We ran r2SCAN on LuPt5P [P4/mmm] and found that its volume is 16 Å³ per atom.

We ran r2SCAN on orthorhombic Na2Au [Pnma] and found that its density is 5.09 g/cm³, its energy above competing phases is 52 meV/atom, its cohesive energy is 2.09 eV/atom and its states at Fermi level is 0.26 per eV per atom.

When rhombohedral UAs (uranium arsenide) [R-3m] is calculated with PBE, the volume is 24 Å³ per atom. When UAs (Fm-3m) is measured, the volume is 23.96 Å³/atom (diffraction).

When monoclinic Os2SbAsTe2 [P2_1] is calculated with r2SCAN, the density is 10.76 g/cm³ and the cohesive energy is 4.55 eV/atom.

We ran r2SCAN+rVV10 on triclinic Tl2AgBSe4 [P-1] and found that its formation energy is -0.3 eV per atom.

When tetragonal Na3BeICl4 [P4/nmm] is calculated with PBE, the density is 2.38 g/cm³, the energy above competing phases is 22 meV/atom and the cohesive energy is 3.15 eV/atom.

We ran r2SCAN+rVV10 on tetragonal Mn2CuBe [P4/nmm] and found that its density is 6.44 g/cm³, its cohesive energy is 3.76 eV/atom and its states at Fermi level is 0.21 per eV per atom.

We ran HSE06 on K2As [R-3m] and found that its theoretical band gap is 0.5 eV.

When NiPdGe2 [P21/m] is calculated with r2SCAN, the volume is 15 Å³ per atom.

We ran r2SCAN on W8B2C7 [R-3m] and found that its bulk modulus is 391 GPa.

When tetragonal RbCaAs [P4/nmm] is calculated with the Wannier-Mott model (on r2SCAN's masses and permittivity), the theoretical binding energy of the exciton that the optical gap counts is 0.11 eV.

We ran r2SCAN on rhombohedral AgCuCl2 [R-3m] and found that its magnetic moment is 0.0 μB per atom.